Simulation summary

| Crystal | Space group | Theory | Result | measured |
|---|---|---|---|---|
| NaLiZnS2 | P3m1 | HSE | calculated smallest valence-to-conduction band gap at the same k-point 3.062 eV; harmonic mean of the directional hole effective masses 0.763 m_0 | NaLiZnS2 (alloy, P-3m1): band gap = 3.41 eV (UV-Vis transmission) |
| delafossite LuAgO2 | - | HSE | calculated smallest valence-to-conduction band gap at the same k-point 4.417 eV | - |